AgSbS₂ (Pnma, no. 62)
functional: DD-r2SCANH
calculated smallest direct gap: 1.956 eV
lab value: AgSbS2 (miargyrite, monoclinic, Cc): band gap 1.72 eV (powder, diffuse reflectance spectroscopy)

Zn₂SeTe (P3m1, no. 156)
functional: PBEsol
calculated smallest direct gap: 0.490 eV
lab value: ZnSe0.5Te0.5 (alloy, F-43m): band gap 2.3 eV

SnSi₂Ge₃ (P3m1, no. 156)
functional: MS-B86bl
heat of formation: 0.1 eV per atom

LaAgSb (P-6m2)
functional: HSE06
remark: without LO-TO splitting
highest optical phonon frequency at Γ: 185 cm⁻¹

GaInB₂N₄ (Amm2, no. 38), uniaxially strained by +3.6% along [010]
functional: r2SCAN
energy difference ΔE with respect to the unstrained lattice: 10.37 meV/atom
uniaxial stress (+ tensile, − compressive): 9.281 GPa

zircon VScO₄
functional: HSE06
calculated Eg: 4.1 eV
lab value: optical gap 3.49 eV (77 K, lowest band of the luminescence excitation spectrum)

Ca₃NF₃ (Pm3̄m, no. 221)
functional: r2SCAN
ρ_calc: 2.886 g/cm³
mean distance to the closest neighbouring atom: 2.396 Å
unit cell dimension a: 4.792 Å
mean distance between the calcium site and the 6 closest atoms: 2.396 Å

Cd₅MgS₆ (R3, no. 146)
functional: r2SCAN
remark: without LO-TO splitting
highest optical phonon frequency at Γ: 331 cm⁻¹